Simulation summary

Calculations on MoSi2-type Ti2Zn in I4/mmm with DFT-PBEsol yield an electronic density of states near the Fermi level (within about 0.4 eV) of 0.936 states/eV per atom and an ω_max(Γ) of the simulation cell of 280.2 cm^-1.
With DFT-PBEsol, we obtain for Nb2Ni in I4/mcm ((100) in-plane biaxial strain of +0.8%) (remark: without LO-TO splitting) a top zone-centre optical mode of 306 cm^-1.
With v2-sregTM, we obtain for BaAl2O4 in P6322 a theoretical minimum direct band gap of 4.026 eV. Measurements on BaAl2O4 (P63) find an optical gap of 6.5 eV (roughly, at 10 K, by ultraviolet excitation spectroscopy, on a powder).
Calculations on KAlTe2 in I-42d with DFT-r2SCAN yield a volume of 36 Å³ per atom.